optB88-vdW run on hexagonal CdSe, uniaxially strained by -1.5% along [0001] finished: average volume per atom = 30 Å3/atom; vs experimental value: unstrained CdSe (P63mc): volume = 28.05 Å³/atom (diffraction)
DFT (PBE) run on wurtzite MgTe finished: average volume per atom = 34 Å3/atom; vs experimental value: volume = 32.42 Å³/atom (diffraction)
revPBE run on Pb3S2Se2Sn (space group No. 47), uniaxially strained by -3% along [100] finished: average volume per atom = 29 Å3/atom
DFT (PBEsol) run on LiAlTe2 (space group R3m) finished: average volume per atom = 29 Å3/atom